Simulation summary

| Crystal | Symmetry | Case | lab value | Functional | Remark | Result |
|---|---|---|---|---|---|---|
| Ni10ZrCa | P6/mmm | - | - | GGA-PBE | - | ΔEf -0.20 eV atom⁻¹ |
| SnSi2 | P3m1 | - | - | GGA-PBE | doubtful: the gap is so narrow that the bands may be crossed or inverted | computed direct gap Eg,dir 0.025 eV |
| Rh20GdCa3Sb6 | R3m | - | - | PBE+U | - | magnetic moment 0.23 μB/atom |
| BaLiB3S6 | Cc | (001) in-plane biaxial strain of +2% | - | GGA-PBE | - | strain energy 2.517 meV/atom; average in-plane normal stress (+ tensile, − compressive) 0.906 GPa |
| ordered Ta0.5Nb0.5W2 | F-43m | - | - | GGA-PBEsol | - | density 16.33 g/cm^3; average nearest-neighbour interatomic distance 2.779 Å; unit-cell edge length a 7.432 Å; average W-site bond length (6 nearest neighbors) 2.628 Å |
| β-Si3N4 | P63/m | -1% biaxial strain in the (10-10) plane | unstrained Si3N4 (P63/m): volume = 10.40 Å³/atom (295 K, diffraction) | SevenNet-0+D3(BJ) (machine-learned potential) | - | volume per atom 10.3 A^3/atom |
| purple plague (AuAl2) | - | - | volume = 18.00 Å³/atom (diffraction) | GGA-PBE | - | volume per atom 18.6 A^3/atom |
| TiHfPbSrO6 | Pmmm | (001) in-plane biaxial strain of -1.5% | - | GGA-PBEsol | - | computed direct gap Eg,dir 2.411 eV |
| GeY2Sb2Te7 | P3m1 | (0001) in-plane biaxial strain of +3% | - | rev-vdW-DF2 | - | strain energy 11.91 meV/atom; average in-plane normal stress (+ tensile, − compressive) 1.923 GPa |
| ordered Ge0.5Si0.5O2 | I-4 | +2% axial strain in the [001] direction | - | HSE06@PBE | - | computed direct gap Eg,dir 6.732 eV |
| VTiBa2S6 | P-3m1 | - | - | GGA-PBEsol | - | ΔEf -1.82 eV atom⁻¹ |
| antifluorite lithium telluride | Fm-3m | pressure: 6 GPa | Li2Te (Fm-3m) at ambient pressure: volume = 22.93 Å³/atom (diffraction) | GGA-PBE | - | volume per atom 19.5 A^3/atom |
| ordered Sn0.25Si0.75O2 | Immm | - | - | PBE+D3 | doubtful: it includes the strain energy of another functional's geometry | total-energy difference E − E(ordered Cmmm) 11.70 meV/atom |
| ordered Mg0.25Zn0.75O | R3m | (10-10) in-plane biaxial strain of -0.5% | - | rigid-ion Morse (force field) | - | strain energy 0.323 meV/atom; average in-plane normal stress (+ tensile, − compressive) -0.866 GPa |
| ZnMg5O6 | P4/mmm | - | - | PBE+D3 | - | ΔEf -2.72 eV atom⁻¹ |
| GeCrTe3 | R-3 | +2% biaxial strain in the (0001) plane, other dimensions held | unstrained GeCrTe3 (layered van der Waals crystal, ferromagnetic, R-3): ordered moment = 3 μB (single crystal, for Cr, 10 K, magnetization) | PBE+D3(BJ) | - | max. atomic spin moment ms 2.837 Bohr magnetons; strain energy 7.505 meV/atom; average in-plane normal stress (+ tensile, − compressive) 2.326 GPa |
| V3Mn | Cmmm | +2.4% uniaxial strain along [001] | - | PET-OMAD-S (machine-learned potential) | - | volume per atom 12.2 A^3/atom |
| AlSc2N3 | P-3m1 | - | - | GGA-PBE | - | ΔEf -1.62 eV atom⁻¹ |
| silver selenide (Ag2Se) | Fm-3m | (001) in-plane biaxial strain of +2.4% | - | PBE+D3(BJ) | - | strain energy 0.986 meV/atom; average in-plane normal stress (+ tensile, − compressive) 0.473 GPa |
| Ga4NP2As | Amm2 | pressure: 8 GPa | - | GGA-PBEsol | - | volume per atom 17.0 A^3/atom |
| iron åkermanite (FeCa2Si2O7) | - | - | - | r²SCAN | - | magnetic moment 0.00 μB/atom |
| titanium dioxide (TiO2) | P42/nmc | - | TiO2 (anatase, I41/amd): smallest direct gap = 3.5 eV | GW (G0W0@PBE) | - | computed direct gap Eg,dir 3.886 eV |
| PbSi7C8 | P3m1 | -3% axial strain in the [0001] direction | - | GGA-PBE | - | volume per atom 11.1 A^3/atom |
| hafnium silicate (HfSiO4) | I-4m2 | - | HfSiO4 (amorphous): band gap = 6.0 eV | r²SCAN | - | computed bandgap 4.60 eV |